DFT results

When monoclinic Bi2Se2Te (space group No. 12) is calculated with SevenNet-l3i5+D3(BJ) (machine-learned potential), the cell volume per atom is 30.2 Å³/atom. When Bi2Se2Te (R-3m) is measured, the volume is 29.43 Å³/atom (diffraction).
We ran DFT-PBEsol on rhombohedral Al2In3P2As3 (space group No. 160) ((0001) plane strained biaxially by +1%) and found that its cell volume per atom is 25.2 Å³/atom.
We ran DFT-PBEsol on tetragonal SnSrK2Te4 (space group No. 121) and found that its cell volume per atom is 35.0 Å³/atom.
We ran PET-OMAD-S (machine-learned potential) on monoclinic CdSr2C3N6 (space group No. 12) and found that its cell volume per atom is 15.4 Å³/atom.
When Mn7Ir (space group I4/mmm) is calculated with SevenNet-0 (machine-learned potential), the cell volume per atom is 11.0 Å³/atom.
When orthorhombic InZrSc2 (space group No. 25) is calculated with PET-OMat-S (machine-learned potential), the cell volume per atom is 23.3 Å³/atom.
When rhombohedral AlIn2ScN4 (space group No. 160) ((0001) plane strained biaxially by +1%) is calculated with DFT-PBEsol, the cell volume per atom is 11.3 Å³/atom.
We ran vdW-DF-cx on tetragonal Pt4Ir (space group No. 87) and found that its cell volume per atom is 15.0 Å³/atom.
When chalcopyrite InCuTe2 is calculated with SevenNet-0 (machine-learned potential), the cell volume per atom is 31.2 Å³/atom. When InCuTe2 (I-42d) is measured, the volume is 29.33 Å³/atom (diffraction).
When rhombohedral ordered Zn0.25Hg0.75Te (space group No. 160) is calculated with BEEF-vdW, the cell volume per atom is 36.2 Å³/atom.
We ran DFT (LDA) on tetragonal MoSi (space group No. 129) and found that its cell volume per atom is 13.6 Å³/atom.
When BiGaSeTe2 (space group R-3m) is calculated with r²SCAN+rVV10, the cell volume per atom is 29.3 Å³/atom.
We ran DFT (r2SCAN) on orthorhombic Bi2Mg4AsPO12 (space group No. 38) (at p = 6 GPa) and found that its cell volume per atom is 12.0 Å³/atom.
We ran r²SCAN+rVV10 on FeC2N2S2 (space group C2/m) (-1.5% uniaxial strain along [100]) (remark: not the ground state) and found that its cell volume per atom is 16.3 Å³/atom. Experimentally, unstrained FeC2N2S2 (C2/m) has a volume of 16.92 Å³/atom (10 K, diffraction).
When orthorhombic AuRb3I2 (space group No. 71) is calculated with vdW-DF2, the cell volume per atom is 49.1 Å³/atom.
When trigonal SiC (space group No. 156) ((11-20) plane strained biaxially by +1.5%) is calculated with hybrid DFT (HSE06), the cell volume per atom is 10.5 Å³/atom. Experimentally, unstrained SiC (51-layer polytype, R3m) has a volume of 10.34 Å³/atom (diffraction).